First-principles data

According to GGA-PBEsol, Cs2PtF6 in P-3m1 (remark: without LO-TO splitting) has a highest Γ-point phonon frequency of 572 cm^-1. In the lab, it shows a highest zone-centre phonon of 590.7 cm⁻¹ (low-temperature Raman). According to PET-MAD-S 1.6 (machine-learned potential), ordered SnAs0.5P0.5 in Amm2, No. 38 (remark: without LO-TO splitting) has a highest Γ-point phonon frequency of 277 cm^-1.